[r2SCAN meta-GGA] NbTeSe (#164): calculated energy band gap = 0.0 eV
[HSE06 hybrid DFT] Rb₂Pt₄SeS₅ (#8): calculated minimum vertical band gap = 2.170 eV
[DFT (PBEsol)] Al₂B₃N₅ (#119): K0 = 291 GPa
[r2SCAN meta-GGA] BST50 (BaSrTi₂O₆) (#123), +1.6% biaxial strain in the (001) plane, other dimensions held: energy relative to the unstrained structure = 7.731 meV atom⁻¹, half-trace of the in-plane stress tensor (compression negative) = 6.445 GPa
[HSE06 hybrid DFT] Hf2ZrSnTe6S2 (P2/m), on the lattice of Hf2TiSnTe6S2: density of electronic states g(E) within roughly 0.4 eV on either side of the Fermi level = 0.167 states/eV per atom
[r2SCAN+D3(BJ)] SnF₃Br (#59): volumetric mass density = 4.374 g/cm³, ⟨dNN⟩ = 2.039 angstrom, lattice constant a = 4.137 angstrom, unit-cell parameter b = 6.335 angstrom, average F-site bond length (first coordination sphere) = 1.956 angstrom
[DFT (PBEsol)] MoPd₁₂ intermetallic (#204): volumetric mass density = 11.62 g/cm³, ⟨dNN⟩ = 2.627 angstrom, lattice constant a = 7.322 angstrom, mean Mo-site bond distance (CN = 12) = 2.627 angstrom
[LDA+SOC] lanthanum gallium antimonide (LaGa₂Sb) (#123): density of electronic states g(E) within roughly 0.2 eV on either side of the Fermi level = 0.415 states/eV per atom
[r2SCAN meta-GGA] iridium yttrium fluoride (IrYF₆) (#148) (remark: doubtful: it relaxed to a cell whose proportions differ from the given one's by over 8%): ΔHf = -3.0 eV atom⁻¹
[HSE06 hybrid DFT] scandium gallium aluminum nitride (Sc₃Ga₂Al₂N₇) (#160), -1.2% uniaxial strain along [11-20]: cell volume per atom = 10 Å^3/atom
[HSE06 hybrid DFT] wolframite-type gallium tantalate, +2% biaxial strain in the (001) plane: calculated energy band gap = 5.2 eV [observed: unstrained GaTaO4 (P2/c): band gap 4.61 eV (powder, diffuse reflectance)]
[DFT (PBEsol)] manganese iron germanide (MnFeGe) (#59), +2.4% biaxial strain in the (001) plane, other dimensions held: ⟨dNN⟩ = 2.432 angstrom, minimum first-shell coordination distance d_min of Fe = 2.425 angstrom, longest Fe bond length in the first coordination shell = 2.703 angstrom
[PET-OMat-S (machine-learned potential)] V3NiCo4Si4 (Pm): polycrystalline shear modulus in the Voigt-Reuss-Hill approximation = 79.67 GPa, Young's modulus (Voigt–Reuss–Hill average) = 210.3 GPa, polycrystalline Poisson's ratio ν (Hill average) = 0.320, longitudinal wave speed cL in a polycrystal = 6.805 km/s, polycrystalline transverse sound velocity = 3.500 km/s, Debye temperature from elastic wave velocities = 511.0 K
[mBJ] SnGe₄SiN₈ (#6), +3.6% shear strain between [100] and [010]: electron effective mass m* = 0.32 m_e
[DFT (PBEsol)] CdTiO3 (Pna21): ΔHf = -2.3 eV atom⁻¹ [observed: CdTiO3 (R-3): formation enthalpy -1231 kJ/mol (298 K, Barin's thermochemical tables)]
[r2SCAN meta-GGA] FeCo₃Pt intermetallic (#11): density of electronic states g(E) within roughly 0.2 eV on either side of the Fermi level = 0.730 states/eV per atom, spin polarisation near the Fermi level = -57.53 %, maximum site-projected spin moment = 2.971 Bohr magnetons
[DFT (PBEsol)] Tl₂SnH₅F (#107): photon energy at which the absorption coefficient reaches 10 μm⁻¹ = 2.858 eV, 589 nm reflectivity = 23.62 %, RI at 589 nm = 2.873, optical extinction coefficient at a wavelength of 589 nm = 0.214, RI at 193 nm = 1.322, optical extinction coefficient at a wavelength of 193 nm = 2.102
[DFT (PBEsol)] lanthanum yttrium oxide (La₂YO₂) (#139), +2.4% uniaxial strain along [100]: density of electronic states g(E) within roughly 0.2 eV on either side of the Fermi level = 1.518 states/eV per atom, energy relative to the unstrained structure = 3.764 meV atom⁻¹, longitudinal stress in uniaxial tension (+) or compression (−) = 1.641 GPa
[r2SCAN+rVV10] Hf₄TiSe₈Te₂ (#156): cell volume per atom = 26 Å^3/atom
[r2SCAN meta-GGA] 1T-palladium diselenide (#164), +1% uniaxial strain along [1-100]: 589 nm reflectivity = 65.07 %, RI at 589 nm = 3.223, optical extinction coefficient at a wavelength of 589 nm = 4.368, RI at 193 nm = 1.451, optical extinction coefficient at a wavelength of 193 nm = 0.667
[DFT (PBEsol)] Co₃Ge₂S₂ (#166): magnetic moment per atom = 0.1 μB/atom
[MACE-MPA-0 (machine-learned potential)] NbMnAl intermetallic (#194): lowest ω_opt(Γ) (< 0 if imaginary) = -78.30 cm^-1
[DFT (PBEsol)] B19 TiPt: density of electronic states g(E) within roughly 0.2 eV on either side of the Fermi level = 0.999 states/eV per atom, average Fermi velocity = 3.341 10⁵ m/s
[OFR2] chromium carbide (CrC₂) (#191), on the lattice of CrB2: magnetic moment per atom = 0.8 μB/atom